## CaBi(BO3)2 (space group R-3, No. 148)
r²SCAN results
average phonon frequency: 475 cm-1
first-moment Debye temperature: 911 K
largest gap in the phonon spectrum: 275 cm-1
E_ZPE: 88.3 meV atom⁻¹
constant-volume specific heat capacity at 298 K: 0.458 J g⁻¹ K⁻¹

## SrVO3Cl (space group Pnma, No. 62)
r²SCAN results
average Sr vibrational frequency ωav: 108 cm-1
average V vibrational frequency ωav: 372 cm-1
average O vibrational frequency ωav: 442 cm-1
average Cl vibrational frequency ωav: 165 cm-1

## CuCrSe2 (space group R3m, No. 160)
r²SCAN results
average phonon frequency: 162 cm-1
first-moment Debye temperature: 310 K
largest gap in the phonon spectrum: 0 cm-1
E_ZPE: 30.1 meV atom⁻¹
constant-volume specific heat capacity at 298 K: 0.344 J g⁻¹ K⁻¹
measured: Debye temperature 198 K (polycrystal, from elastic constants, from pulse-echo speeds of sound at room temperature)

## Rb3OI (space group P63/mmc, No. 194)
r2SCAN+rVV10 results
average Rb vibrational frequency ωav: 71 cm-1
average O vibrational frequency ωav: 247 cm-1
average I vibrational frequency ωav: 49 cm-1

## Ru2ZrSn (space group Fm-3m)
r²SCAN results
average Ru vibrational frequency ωav: 177 cm-1
average Zr vibrational frequency ωav: 193 cm-1
average Sn vibrational frequency ωav: 159 cm-1

## YN (space group P63/mmc, No. 194)
r²SCAN results
average Y vibrational frequency ωav: 194 cm-1
average N vibrational frequency ωav: 428 cm-1

## Y2WO6 (space group P2/c)
r²SCAN results
average Y vibrational frequency ωav: 189 cm-1
average W vibrational frequency ωav: 199 cm-1
average O vibrational frequency ωav: 453 cm-1

## CaFe2Ti2(PO4)6 (space group R3, No. 146)
r2SCAN+U results
average Ca vibrational frequency ωav: 163 cm-1
average Fe vibrational frequency ωav: 265 cm-1
average Ti vibrational frequency ωav: 319 cm-1
average P vibrational frequency ωav: 616 cm-1
average O vibrational frequency ωav: 496 cm-1

## Sr4AlRuO8 (space group Cmmm, No. 65)
r²SCAN results
average Sr vibrational frequency ωav: 145 cm-1
average Al vibrational frequency ωav: 387 cm-1
average Ru vibrational frequency ωav: 281 cm-1
average O vibrational frequency ωav: 400 cm-1

## Zn2GeSiN4 (space group P21, No. 4)
r²SCAN results
average Zn vibrational frequency ωav: 189 cm-1
average Ge vibrational frequency ωav: 288 cm-1
average Si vibrational frequency ωav: 521 cm-1
average N vibrational frequency ωav: 618 cm-1

## higher manganese silicide Mn4Si7
r²SCAN results
average Mn vibrational frequency ωav: 301 cm-1
average Si vibrational frequency ωav: 328 cm-1

## Ti4GeSi3 (space group P21/m)
r²SCAN results
average Ti vibrational frequency ωav: 244 cm-1
average Ge vibrational frequency ωav: 202 cm-1
average Si vibrational frequency ωav: 338 cm-1

## Bi2FeInO6 (space group R3, No. 146)
r2SCAN+U results
average Bi vibrational frequency ωav: 99 cm-1
average Fe vibrational frequency ωav: 239 cm-1
average In vibrational frequency ωav: 177 cm-1
average O vibrational frequency ωav: 374 cm-1

## δ′-NbN
r²SCAN results
average Nb vibrational frequency ωav: 253 cm-1
average N vibrational frequency ωav: 531 cm-1

## AlSiCN (space group P3m1, No. 156)
r²SCAN results
average Al vibrational frequency ωav: 420 cm-1
average Si vibrational frequency ωav: 480 cm-1
average C vibrational frequency ωav: 723 cm-1
average N vibrational frequency ωav: 637 cm-1

## MnAlCr4S8 (space group F-43m)
r²SCAN results
average Mn vibrational frequency ωav: 178 cm-1
average Al vibrational frequency ωav: 295 cm-1
average Cr vibrational frequency ωav: 223 cm-1
average S vibrational frequency ωav: 260 cm-1

## CaMo3(BO3)4 (space group C2)
r2SCAN+U results
average Ca vibrational frequency ωav: 183 cm-1
average Mo vibrational frequency ωav: 235 cm-1
average B vibrational frequency ωav: 890 cm-1
average O vibrational frequency ωav: 506 cm-1

## K3PdH5 (space group P4/mbm, No. 127)
r²SCAN results
average K vibrational frequency ωav: 104 cm-1
average Pd vibrational frequency ωav: 107 cm-1
average H vibrational frequency ωav: 908 cm-1

## Ba4Al5 (space group P63/mmc, No. 194)
r²SCAN results
average Ba vibrational frequency ωav: 72 cm-1
average Al vibrational frequency ωav: 200 cm-1

## LaCuW2O8 (space group P-1)
r²SCAN results
average La vibrational frequency ωav: 127 cm-1
average Cu vibrational frequency ωav: 138 cm-1
average W vibrational frequency ωav: 194 cm-1
average O vibrational frequency ωav: 452 cm-1

## TiFeIrGa (space group F-43m)
r²SCAN results
average Ti vibrational frequency ωav: 268 cm-1
average Fe vibrational frequency ωav: 219 cm-1
average Ir vibrational frequency ωav: 142 cm-1
average Ga vibrational frequency ωav: 196 cm-1

## LuVO3 perovskite
r2SCAN+U results
average Lu vibrational frequency ωav: 127 cm-1
average V vibrational frequency ωav: 315 cm-1
average O vibrational frequency ωav: 445 cm-1

## MgMn(CO3)2 (space group R-3, No. 148)
r2SCAN+U results
average Mg vibrational frequency ωav: 312 cm-1
average Mn vibrational frequency ωav: 182 cm-1
average C vibrational frequency ωav: 1025 cm-1
average O vibrational frequency ωav: 535 cm-1

## SnSe3 (space group P21/m, No. 11)
r2SCAN+rVV10 results
average Sn vibrational frequency ωav: 91 cm-1
average Se vibrational frequency ωav: 121 cm-1

## Ca2CoWO6 (space group P21/c)
r2SCAN+U results
average Ca vibrational frequency ωav: 211 cm-1
average Co vibrational frequency ωav: 207 cm-1
average W vibrational frequency ωav: 193 cm-1
average O vibrational frequency ωav: 432 cm-1

## Na3PaSn2S6 (space group C2/m, No. 12)
r²SCAN results
average Na vibrational frequency ωav: 136 cm-1
average Pa vibrational frequency ωav: 112 cm-1
average Sn vibrational frequency ωav: 79 cm-1
average S vibrational frequency ωav: 189 cm-1

## Sc9In3N2 (space group P-3m1)
r²SCAN results
average Sc vibrational frequency ωav: 195 cm-1
average In vibrational frequency ωav: 115 cm-1
average N vibrational frequency ωav: 419 cm-1

## Rb2Cd(CO3)2 (space group R-3m, No. 166)
r²SCAN results
average Rb vibrational frequency ωav: 97 cm-1
average Cd vibrational frequency ωav: 121 cm-1
average C vibrational frequency ωav: 981 cm-1
average O vibrational frequency ωav: 470 cm-1

## Cs2Zn3S4 (space group Ibam, No. 72)
r2SCAN+rVV10 results
average Cs vibrational frequency ωav: 63 cm-1
average Zn vibrational frequency ωav: 145 cm-1
average S vibrational frequency ωav: 232 cm-1

## V2Te9 (space group C2/c, No. 15)
r2SCAN+rVV10 results
average phonon frequency: 121 cm-1
first-moment Debye temperature: 231 K
largest gap in the phonon spectrum: 51 cm-1
E_ZPE: 22.4 meV atom⁻¹
constant-volume specific heat capacity at 298 K: 0.211 J g⁻¹ K⁻¹

## AgB4O6F (space group C2, No. 5)
r2SCAN+rVV10 results
average Ag vibrational frequency ωav: 78 cm-1
average B vibrational frequency ωav: 909 cm-1
average O vibrational frequency ωav: 581 cm-1
average F vibrational frequency ωav: 331 cm-1

## Ba3SrSb2O9 (space group P-1, No. 2)
r²SCAN results
average Ba vibrational frequency ωav: 87 cm-1
average Sr vibrational frequency ωav: 172 cm-1
average Sb vibrational frequency ωav: 237 cm-1
average O vibrational frequency ωav: 389 cm-1